{"formula": "FePtRuV", "sg": "Pmmm", "xc": "MACE-MPA-0 (machine-learned potential)", "lowest optical phonon frequency at Γ (imaginary shown as negative) [1/cm]": 89.90}
{"formula": "Fe2Ni3Pt", "sg": "P4/mmm", "case": "-2.4% (001) biaxial strain, out-of-plane dimension fixed", "xc": "GGA-PBEsol", "near-Fermi-level density of states (DOS, window half-width ≈ 0.2 eV) [states/eV per atom]": 1.019, "spin polarization near the Fermi level [%]": -38.00, "largest atomic spin magnetic moment [Bohr magnetons]": 2.564, "ΔE vs. the undeformed cell [meV/atom]": 22.84, "average of the two in-plane principal stresses (tension taken as positive) [GPa]": -14.04}
{"formula": "SiO2", "sg": "I41/amd", "case": "started as I41/amd", "xc": "RS-DDH", "computed smallest direct gap [eV]": 10.90, "experiment": "SiO2 (P42/mnm): optical gap 8.75 eV (single crystal, 290 K, optical absorption threshold)"}
{"formula": "CdPb4S5", "sg": "I4/mmm", "xc": "GGA-PBEsol", "remark": "without LO-TO splitting", "highest optical phonon frequency at Γ [1/cm]": 277}
{"formula": "Al4RhRu", "sg": "Cmmm", "xc": "r²SCAN", "near-Fermi-level density of states (DOS, window half-width ≈ 0.2 eV) [states/eV per atom]": 0.503}
{"formula": "CdS2Se3Zn4", "sg": "Imm2", "xc": "HSE", "computed smallest direct gap [eV]": 2.240, "m_h* (harmonic average over directions) [m0]": 0.382}
{"formula": "AgGaP2Se6", "sg": "P-31c", "xc": "rev-vdW-DF2", "volume [A^3/atom]": 23.6, "experiment": "volume 23.44 Å³/atom (diffraction)"}
{"formula": "BiFeO6Ti2", "sg": "I4mm", "xc": "WC", "total magnetic moment per atom [Bohr magnetons per atom]": 0.42}
{"formula": "Ga3Al2N4P", "sg": "R3m", "case": "+1.2% uniaxial strain along [0001]", "xc": "r²SCAN", "a [angstrom]": 3.252, "unit cell dimension c [angstrom]": 41.24, "crystallographic density D_x [g/cm3]": 4.617, "mean nearest-neighbor separation [angstrom]": 1.967, "d_min(Ga–first shell) [angstrom]": 1.952, "maximum distance from Ga to its first-shell neighbors [angstrom]": 1.989}
{"formula": "CoRu7", "sg": "R-3m", "xc": "PBEsol+SOC", "total magnetic moment per atom [Bohr magnetons per atom]": 0.21}
{"formula": "AsRuSr", "sg": "P4/nmm", "xc": "rVV10", "ΔH_f [eV/atom]": -0.57}
{"formula": "GeMn2Si", "sg": "P2_1", "xc": "HSE", "computed bandgap [eV]": 0.00}
{"formula": "Ir2Pt", "sg": "P-3m1", "xc": "GGA-PBEsol", "near-Fermi-level density of states (DOS, window half-width ≈ 0.2 eV) [states/eV per atom]": 1.145, "Fermi-surface average of v_F [10⁵ m/s]": 4.846, "VRH shear modulus G [GPa]": 170.8, "Young's modulus E in the Hill approximation [GPa]": 440.9, "C11 [GPa]": 602.9, "C12 [GPa]": 244.9}
{"formula": "In2N3Sc", "sg": "P3m1", "xc": "rSCAN", "computed smallest direct gap [eV]": 1.032}
{"formula": "FeB-type titanium monosilicide", "sg": "Pnma", "case": "+2.25% [001]/[010] shear strain", "xc": "r²SCAN", "near-Fermi-level density of states (DOS, window half-width ≈ 0.2 eV) [states/eV per atom]": 0.279, "ΔE vs. the undeformed cell [meV/atom]": 2.338, "τ [GPa]": 2.245}
{"formula": "Ru3Ni", "sg": "Pmm2", "xc": "rev-vdW-DF2", "volume [A^3/atom]": 13.0}